DFT results

When a sheet of ordered SnSe<sub>1.25</sub>S<sub>0.75</sub> [Cm] (2L) is calculated with rVV10 (remark: doubtful), the conduction band minimum below the vacuum level is 5.39 eV.

When trirutile MgTa<sub>2</sub>O<sub>6</sub>(0 0 1) (film 18.4 angstroms in thickness) is calculated with GGA-PBEsol, the conduction band minimum below the vacuum level is 4.81 eV.

When GaAlNAs(11-20) [R3m] (film 7.1 angstroms in thickness) is calculated with PW91, the theoretical bandgap energy is 0.78 eV.

When YNb2V4Sn6 [C222] is calculated with GGA-PBE, the volume is 19.7 Å3/atom.

When a neutral oxygen interstitial defect (O<sub>i</sub>) in Ru<sub>2</sub>ZnGe [P4/mmm] (32 atoms per supercell) is calculated with r²SCAN, the density of states within about 0.4 eV of the Fermi energy is 0.689 states/eV per atom.

When the (001) surface of thenardite (Na2SO4) [Fddd] (15.4 Å film) is calculated with GGA-PBEsol, the conduction band minimum below the vacuum level is 2.11 eV.

When a neutral rubidium antisite on the potassium site in ordered Rb$_{0.5}$K$_{0.5}$Br$_{0.5}$I$_{0.5}$ [R3m, No. 160] (28-atom simulation cell) is calculated with DFT-LDA, the theoretical widest DOS gap near the Fermi level E<sub>F</sub> is 3.679 eV and the theoretical ε(lowest unoccupied) − ε(highest occupied) is 3.679 eV.

We ran GGA-PBEsol on VN(11-20) [P6<sub>3</sub>mc] (film 7.4 angstroms in thickness) and found that its average nearest-neighbor distance ⟨d<sub>NN</sub>⟩ is 1.850 Å, its extent of the slab's atomic coordinates along the surface normal is 6.099 Å and its minimum interatomic distance is 1.816 Å.

When aluminum-site silicon (Si<sub>Al</sub>) (next to 6 Al, 2 Ni and 3 Pt) in PtNiAl<sub>3</sub> [Cm] (1-in-18 doping, with -0.5% equibiaxial strain parallel to (11-20)) is calculated with r²SCAN (remark: doubtful: it includes the strain energy of another functional's geometry), the ΔE<sub>sub</sub> is 0.57 eV.

We ran MACE-MPA-0 (machine-learned potential) on Cs<sub>2</sub>Pb<sub>2</sub>Cl<sub>3</sub>I<sub>3</sub> [Pmmm] and found that its volume is 45.2 Å3/atom.

We ran PBEsol+D3 on As<sub>2</sub>S<sub>2</sub>Se [I4<sub>1</sub>md] (remark: doubtful: it relaxed to a cell whose proportions differ from the given one's by over 8%) and found that its volume is 24.5 Å3/atom.

We ran GGA-PBE on silicon-site gallium (Ga<sub>Si</sub>) in ordered Ge<sub>1.5</sub>Si<sub>1.5</sub>N<sub>4</sub> [R3] (1 of 6 replaced) and found that its theoretical widest DOS gap near the Fermi level E<sub>F</sub> is 2.400 eV and its theoretical ε(lowest unoccupied) − ε(highest occupied) is 0.000 eV.

We ran r2SCAN+rVV10 on a sheet of BiSbSe<sub>2</sub>Te [R3m] (2L) and found that its conduction band minimum below the vacuum level is 4.71 eV.

When iron-site manganese (Mn<sub>Fe</sub>) (4-fold site) in Fe<sub>3</sub>O<sub>4</sub> [I4<sub>1</sub>/amd] (1 of 12 replaced) is calculated with GGA-PBE (remark: not the ground state; doubtful), the density of states within about 0.4 eV of the Fermi energy is 0.972 states/eV per atom and the total magnetic moment per cell is 50.33 Bohr magnetons.

When ZrCoBi [F-43m] is calculated with GGA-PBEsol, the lattice parameter along the a axis is 6.139 Å. When ZrCoBi (F-43m) is measured, a = 6.174 Å (polycrystal, X-ray diffraction).

We ran GGA-PBEsol on the (11-20) surface of Cd5S4Se [R3m] (8.3 Å film) and found that its theoretical bandgap energy is 1.59 eV.

When akimotoite (MgSiO<sub>3</sub>) [R-3] is calculated with GGA-PBE, the total (electronic + ionic) dielectric constant is 10.0. In experiments on MgSiO3 (phase not stated), the static permittivity is 6 (ceramic, at 1 MHz).

When PdPt<sub>3</sub>SiGe<sub>3</sub> [I4mm] is calculated with r²SCAN, the theoretical bandgap energy is 0.00 eV.

We ran GGA-PBE on germanium-site arsenic (As<sub>Ge</sub>) (site 4 of 5) in Ge<sub>5</sub>Si<sub>9</sub> [R3m] (1 of 15 replaced) (remark: doubtful: it includes the strain energy of another functional's geometry) and found that its ΔE<sub>sub</sub> is 0.63 eV.

When a sheet of In2SeS [R3m] (1 layer) is calculated with rVV10, the hole eff. mass (directional harmonic avg.) is 4.149 m_0.

We ran r²SCAN on sulfur-site phosphorus (P<sub>S</sub>) in Cu<sub>2</sub>S [Cmcm] (1 of 8 replaced) and found that its ΔE<sub>sub</sub> is 0.75 eV.

When a sheet of ordered AlTe<sub>0.5</sub>Se<sub>0.5</sub> [R3m] (1 monolayer) is calculated with PBE+D3(BJ) (remark: doubtful), the conduction band minimum below the vacuum level is 3.77 eV.

We ran HSE on HfPtS<sub>4</sub> [P2/m] and found that its theoretical bandgap energy is 1.32 eV.

When Bi<sub>2</sub>O<sub>2</sub>Te(1 0 1) [I4/mmm] (film 11.3 angstroms in thickness) is calculated with GGA-PBE, the conduction band minimum below the vacuum level is 3.27 eV.